Simulation summary

monoclinic Sm2O3
functional: rVV10
unit-cell edge length a: 14.417 Å
cell length b: 3.648 Å
length of lattice vector c: 8.954 Å
∠(a, c): 100.07 deg
experiment: a = 14.16, b = 3.621, c = 8.84 Å (powder X-ray diffraction, on the paper's own axes)

CuMnO2 (C2/m)
functional: vdW-DF-cx
unit-cell edge length a: 5.512 Å
cell length b: 2.854 Å
length of lattice vector c: 5.885 Å
∠(a, c): 103.29 deg
experiment: a = 5.592, b = 2.883, c = 5.892 Å (on the paper's own axes)